PBEsol gives HfZrSi2O8 [I-4m2] a length of lattice vector a of 6.608 Å and a length of lattice vector c of 5.986 Å.
r²SCAN gives Ti2NbCN2 [Imm2] a length of lattice vector a of 3.063 Å, a cell parameter along the b axis of 4.309 Å and a length of lattice vector c of 9.240 Å.
PBEsol predicts that HfTi<sub>2</sub>VO<sub>8</sub> [#10] has a length of lattice vector a of 4.620 Å, a cell parameter along the b axis of 3.001 Å, a length of lattice vector c of 9.254 Å, a crystallographic density D<sub>x</sub> of 5.865 g cm⁻³, a mean nearest-neighbour (NN) spacing of 1.953 Å and an angle β between the conventional lattice vectors a and c of 90.07 deg.
PBEsol gives Hf<sub>2</sub>TiCN<sub>2</sub> [#107] a length of lattice vector a of 3.157 Å and a length of lattice vector c of 13.34 Å.
PBE predicts that Si-site Ga (GaSi) (next to 1 Ge and 3 Si) in ordered Si<sub>0.5</sub>Ge<sub>0.5</sub> [#11] (under -1.2% of biaxial strain in the (001) plane ({110} on the underlying cubic axes), 12.5% Ga) has a length of lattice vector a of 5.532 Å, a cell parameter along the b axis of 3.925 Å, a length of lattice vector c of 8.062 Å, an average distance from the dopant site to its 4 nearest neighbors of 2.434 Å and a change in cell volume per atom of 0.895 %.
PBE gives TaTi3Si4 [Pmmm] a length of lattice vector a of 3.589 Å, a cell parameter along the b axis of 4.431 Å, a length of lattice vector c of 7.570 Å, a crystallographic density D<sub>x</sub> of 6.026 g cm⁻³, a mean nearest-neighbour (NN) spacing of 2.602 Å and an avg. distance from Ta to its 12 NNs of 2.799 Å.
PBE gives IrCo<sub>2</sub>Ni<sub>3</sub>Al<sub>6</sub> [#139] a length of lattice vector a of 4.064 Å and a length of lattice vector c of 17.86 Å.
PBEsol predicts that HfZr<sub>2</sub>Ni<sub>3</sub>Al<sub>3</sub> [#38] has a length of lattice vector a of 3.441 Å, a cell parameter along the b axis of 11.81 Å, a length of lattice vector c of 6.846 Å, a crystallographic density D<sub>x</sub> of 7.379 g cm⁻³, a mean nearest-neighbour (NN) spacing of 2.551 Å and a minimum nearest-neighbour distance of 2.419 Å.
PBEsol predicts that a sheet of Ge<sub>3</sub>H has a length of lattice vector a of 4.021 Å and an out-of-plane distance between the outermost atoms of 10.41 Å.
PBE+D3(BJ) gives In2SeS [R3m] a length of lattice vector a of 3.957 Å, a length of lattice vector c of 24.51 Å, a crystallographic density D<sub>x</sub> of 5.105 g cm⁻³, a mean nearest-neighbour (NN) spacing of 2.598 Å and an average layer-to-layer distance of 8.171 Å.
r²SCAN predicts that ZrSiS [#129] has a length of lattice vector a of 3.557 Å and a length of lattice vector c of 8.107 Å. As measured, it has a = 3.546, c = 8.055 Å (tetragonal layered).
PBEsol predicts that Ti<sub>2</sub>InC MAX phase has a length of lattice vector a of 3.107 Å, a length of lattice vector c of 14.02 Å, a crystallographic density D<sub>x</sub> of 6.305 g cm⁻³, a mean nearest-neighbour (NN) spacing of 2.329 Å and a minimum nearest-neighbour distance of 2.106 Å. As measured, it has a = 3.13, c = 14.06 Å (MAX phase) and a density of 6.2 g/cm³ (theoretical density from lattice parameters).
PBEsol predicts that frohbergite (FeTe<sub>2</sub>) has a length of lattice vector a of 5.174 Å, a cell parameter along the b axis of 6.162 Å, a length of lattice vector c of 3.834 Å, a crystallographic density D<sub>x</sub> of 8.451 g cm⁻³, a mean nearest-neighbour (NN) spacing of 2.515 Å and an avg. distance from Te to its 3 NNs of 2.524 Å. Experiment gives FeTe2 (Pnnm) a = 5.29, b = 6.27, c = 3.86 Å (on the paper's own axes) and a density of 8.057 g/cm³ (frohbergite, calculated from X-ray cell).
r2SCAN+D3(BJ) predicts that I substituting for Se (site 4 of 4) in Hf2ZrSe4Te2 [P3m1] (1 in 16) has a length of lattice vector a of 3.822 Å, a length of lattice vector c of 19.38 Å, an average distance from the dopant site to its 3 nearest neighbors of 2.970 Å and a change in cell volume per atom of 1.303 %.
PBE gives ordered Sn<sub>0.25</sub>Ge<sub>0.25</sub>Si<sub>0.5</sub>O<sub>2</sub> [#35] a length of lattice vector a of 6.205 Å, a cell parameter along the b axis of 6.349 Å and a length of lattice vector c of 5.807 Å.
PBEsol predicts that VNiSi [#216] has a length of lattice vector a of 5.421 Å, a crystallographic density D<sub>x</sub> of 5.742 g cm⁻³, a mean nearest-neighbour (NN) spacing of 2.347 Å and a minimum nearest-neighbour distance of 2.347 Å.
PBEsol predicts that In substituting for Sn in SnGeSiN4 [Cm] (1 in 4) has a length of lattice vector a of 10.23 Å, a cell parameter along the b axis of 5.926 Å, a length of lattice vector c of 5.936 Å, an average distance from the dopant site to its 6 nearest neighbors of 2.160 Å and a change in cell volume per atom of 0.323 %.
PBE predicts that Ti-site Nb (NbTi) in baddeleyite-type TiO<sub>2</sub> (12.5% Nb) has a length of lattice vector a of 4.877 Å, a cell parameter along the b axis of 4.937 Å, a length of lattice vector c of 5.107 Å, an average distance from the dopant site to its 7 nearest neighbors of 2.051 Å and a change in cell volume per atom of 1.113 %.
LDA predicts that rhombohedral perovskite LaCoO<sub>3</sub> has a length of lattice vector a of 5.351 Å, a length of lattice vector c of 12.72 Å, a crystallographic density D<sub>x</sub> of 7.767 g cm⁻³, a mean nearest-neighbour (NN) spacing of 1.993 Å and an avg. distance from La to its 9 NNs of 2.553 Å. In experiments on it, a = 5.445, c = 13.093 Å (perovskite) and the density is 7280 kg/m³ (298 K, theoretical density from lattice constants).
PBE+D3(BJ) gives S-site Br (BrS) in CdI2-type HfS<sub>2</sub> (under -3% of biaxial strain in the (0001) plane, 1 in 18) a length of lattice vector a of 3.497 Å, a length of lattice vector c of 5.892 Å, an average distance from the dopant site to its 3 nearest neighbors of 2.745 Å and a change in cell volume per atom of 1.220 %.
PBEsol predicts that Ti-site Sc (ScTi) (site 2 of 2) in BaSr<sub>2</sub>Ti<sub>3</sub>O<sub>9</sub> [#164] (1 in 6) has a length of lattice vector a of 5.591 Å, a length of lattice vector c of 6.839 Å, an average distance from the dopant site to its 6 nearest neighbors of 2.055 Å and a change in cell volume per atom of 2.589 %.
PBEsol predicts that Sb substituting for Si (site 1 of 2) in GeSi2N4 [P21/m] (12.5% Sb) has a length of lattice vector a of 7.891 Å, a cell parameter along the b axis of 3.046 Å, a length of lattice vector c of 7.856 Å and an average distance from the dopant site to its 4 nearest neighbors of 2.019 Å.
PBE gives Zr-site Hf (HfZr) in ordered Zr<sub>0.5</sub>Ti<sub>0.5</sub>Si<sub>2</sub> [#22] (16.7% Hf) a length of lattice vector a of 4.961 Å, a cell parameter along the b axis of 8.494 Å, a length of lattice vector c of 8.799 Å, an average distance from the dopant site to its 10 nearest neighbors of 2.762 Å and a change in cell volume per atom of -0.323 %.
r²SCAN gives Ti-site vanadium (site 2 of 2) in Hf<sub>2</sub>Ti<sub>3</sub>CN<sub>4</sub> [#166] (1 in 12) a length of lattice vector a of 3.108 Å, a length of lattice vector c of 37.61 Å, an average distance from the dopant site to its 6 nearest neighbors of 2.155 Å and a change in cell volume per atom of -0.421 %.